| formula | space group | method | average volume per atom [A^3/atom] | experiment |
|---|---|---|---|---|
| TlUSe2F | P21/m | r2SCAN+rVV10 | 28.1 | - |
| Ca2ZnSn2 | C2/m | r2SCAN meta-GGA | 26.4 | - |
| La6Ga2Si | Immm | r2SCAN meta-GGA | 30.8 | - |
| Ta2Nb4Ga3C3 | C2/c | r2SCAN meta-GGA | 14.4 | - |
| Hf3Ni2Zn9 | Immm | r2SCAN meta-GGA | 14.9 | - |
| Ca2BiSbO6 | P21/m | r2SCAN meta-GGA | 13.7 | - |
| WFeRuIr | Pmmm | r2SCAN meta-GGA | 13.8 | - |
| Nd(NO3)3·6H2O | P-1 | r2SCAN+rVV10 | 9.6 | - |
| SrYb(OH)2Br2 | P3m1 | r2SCAN meta-GGA | 18.7 | - |
| La2InAl3 | Fmmm | r2SCAN meta-GGA | 26.7 | - |
| Cs3ThPu2Se6 | C2/m | r2SCAN+rVV10 | 34.2 | - |
| YMnSi2 | Pnma | r2SCAN meta-GGA | 17.4 | - |
| Sr2YAlCr2O7 | Ima2 | r2SCAN+U | 13.1 | - |
| VCr4Ga | C2/m | r2SCAN meta-GGA | 13.4 | - |
| KErSnCl6 | P312 | r2SCAN+rVV10 | 31.0 | - |
| La3Mg2Ga | P-3m1 | r2SCAN meta-GGA | 29.6 | - |
| Pt2HfIn | P63/mmc | r2SCAN meta-GGA | 18.5 | - |
| Sr3CaY3Se8 | R-3m | r2SCAN+rVV10 | 28.1 | - |
| Na2HgNiF6 | P21/c | r2SCAN+U | 12.9 | - |
| Ba6GaSi2 | Immm | r2SCAN meta-GGA | 41.5 | - |
| Sr2NiIrGe2 | Ibam | r2SCAN+rVV10 | 24.2 | - |
| Ca8AgAu2 | Cm | r2SCAN meta-GGA | 32.7 | - |
| SrNiZn2 | R3m | r2SCAN meta-GGA | 20.9 | - |
| Ra2SmReO6 | Fm-3m | r2SCAN meta-GGA | 15.7 | - |
| KNaGe2Br6 | C2/c | r2SCAN+rVV10 | 30.6 | - |
| Ca2SiO4 | C2 | r2SCAN meta-GGA | 13.0 | Ca2SiO4 (P21/c): volume 12.37 Å³/atom (diffraction) |
| AgNbS3 | P-1 | r2SCAN+rVV10 | 19.0 | - |
| Sr2PbS3 | Immm | r2SCAN+rVV10 | 26.9 | - |
| Ba2PdZn | R3m | r2SCAN+rVV10 | 37.1 | - |
| Bi4As3Se | Pm | r2SCAN+rVV10 | 27.7 | - |
| KNaHfF6 | P-31c | r2SCAN meta-GGA | 17.4 | - |
| C10H12S4 | P-1 | r2SCAN+rVV10 | 10.5 | volume 11.13 Å³/atom (120 K, diffraction) |